Computed values

* C6H6N4O2 (space group P-1), (001) biaxial strain, ε = +1.5%: r2SCAN+D3(BJ) cell volume per atom 9 A^3/atom; vs expt.: unstrained C6H6N4O2 (P-1): volume 9.31 Å³/atom (153 K, diffraction)
* NiSeBr (space group C2/m): r2SCAN+rVV10 cell volume per atom 24 A^3/atom